We ran PET-OMat-S+D3(BJ) (machine-learned potential) on ScInN₂ (P3m1, No. 156) (-0.75% (0001) biaxial strain) and found that its strain energy per atom is 1.137 meV/atom and its mean biaxial stress (tension positive) is -1.682 GPa.
We ran vdW-DF-cx on w-indium(III) nitride (ε_[0001] = +1.5%, uniaxial) and found that its atomic volume is 16.2 Å³ per atom. In experiments on unstrained InN (P63mc), the volume is 15.39 Å³/atom (diffraction).